Simulation summary

Co2RbO6 (#227) by DFT-r2SCAN → mean atomic volume 12.0 Å³ per atom
Zn17Nd2 (#166) by DFT-r2SCAN → heat of formation -0.30 eV/atom
Th2Pd (I4/mcm) by DFT-r2SCAN → magnetization M 0.00 μB/atom
OsN2F4 (C2/m) by DFT-r2SCAN → magnetization M 0.00 μB/atom
AlRbSb2 (#138) by r2SCAN+rVV10 → magnetization M 0.00 μB/atom
NaZnSb (sodium zinc antimonide) (#186) by DFT-PBE → D_calc 4.33 g/cm³, ΔE vs. competing phases 8 meV/atom, cohesive energy 1.94 eV/atom
Tb2O2BrCl (#129) by rev-vdW-DF2 (remark: 4f levels left out) → calculated Eg 4.44 eV
CaRhP (P63/mmc) by r2SCAN+rVV10 → D_calc 5.00 g/cm³, ΔE vs. competing phases 78 meV/atom, cohesive energy 4.92 eV/atom, D(EF) 0.67 per eV per atom
NaPrMn2O6 (R32) by DFT-r2SCAN (remark: 4f moments left out) → magnetization M 0.00 μB/atom
ZrTl2S3 (#11) by DFT-PBE → mean atomic volume 26.9 Å³ per atom; vs experiment: volume 25.30 Å³/atom (293 K, diffraction)
L10 MnPd (P4/mmm) by DFT-PBE → magnetization M 0.00 μB/atom
Cs2LiCoF6 (P-3m1) by r2SCAN+rVV10 → D_calc 4.67 g/cm³, ΔE vs. competing phases -32 meV/atom, cohesive energy 4.20 eV/atom
Nowotny–Juza MgLiAs by DFT-PBEsol → heat of formation -0.74 eV/atom
Al2Pt2La (#139) by DFT-PBEsol → heat of formation -1.08 eV/atom
L12 YPt3 (Pm-3m) by DFT-PBE → B0 170 GPa
Co2Cs2O5 (#166) by r2SCAN+U → D_calc 4.51 g/cm³, ΔE vs. competing phases 126 meV/atom
MoMgLi6O6F2 (#71) by DFT-HSE06 → calculated minimum direct band gap 3.80 eV
Mn4MgSe5 (#63) by r2SCAN+rVV10 → D_calc 5.36 g/cm³, ΔE vs. competing phases 23 meV/atom, cohesive energy 3.93 eV/atom
Co2Sr2O5 (#63) by r2SCAN+U → magnetization M 0.00 μB/atom
Fe3RbO5 (#155) by DFT-r2SCAN → mean atomic volume 11.9 Å³ per atom
Na2S2O7 (sodium pyrosulfate) (#1) by DFT-PBEsol → magnetization M 0.00 μB/atom
TaFr2OF5 (#8) by DFT-HSE06 → calculated Eg 6.77 eV
CaCN2 (calcium cyanamide) (#58) by DFT-r2SCAN → D_calc 2.41 g/cm³, ΔE vs. competing phases 20 meV/atom, cohesive energy 5.82 eV/atom; vs experiment: CaCN2 (trigonal, R-3m): density 2.29 g/cm³ (293 K)
NaZrO5As (#15) by r2SCAN+rVV10 → calculated Eg 3.83 eV
La2LiSbO6 (#14) by DFT-PBE → D_calc 6.27 g/cm³, ΔE vs. competing phases 4 meV/atom, cohesive energy 5.75 eV/atom
SbSI (Pnma) by DFT-PBE → D_calc 4.55 g/cm³, ΔE vs. competing phases -15 meV/atom, cohesive energy 2.68 eV/atom; vs experiment: density 5.33 g/cm³ (308 K, X-ray)
ZnAuZr (#194) by DFT-r2SCAN → magnetization M 0.00 μB/atom
UAsTe (#139) by DFT-r2SCAN → maximum local moment m_max 2.39 Bohr magnetons, saturation magnetic polarisation Js 0.00 T, magnitude of the spin polarization at the Fermi level 0.0 %, FM stabilisation energy against the most favourable competing order -5 meV per magnetic atom; vs experiment: ordered moment 1.6 μB (UGeTe type, for U), saturation moment per atom 0.43 μB (magnetization)
CaB2O4 (calcium metaborate) (#40) by DFT-HSE06 → calculated minimum direct band gap 8.72 eV
MnF2 (manganese(II) fluoride) (#205) by r2SCAN+U+rVV10 → maximum local moment m_max 4.28 Bohr magnetons, saturation magnetic polarisation Js 0.00 T, FM stabilisation energy against the most favourable competing order -15 meV per magnetic atom; vs experiment: MnF2 (rutile, P42/mnm): ordered moment 5 μB (for Mn)
Ni2Sc2Ge (#127) by DFT-r2SCAN → mean atomic volume 15.6 Å³ per atom
Sn7In11Zn7P25 (#1) by DFT-r2SCAN → D_calc 4.61 g/cm³, ΔE vs. competing phases 6 meV/atom, cohesive energy 3.20 eV/atom